How well do first-principles methods describe La3Sn5 (Cmcm)?

### Band gap
| source | value | notes |
|---|---|---|
| GGA-PBE | 0.00 eV | calculated |
| r²SCAN | 0.00 eV | calculated |
| measured | 0 eV | metallic, no gap |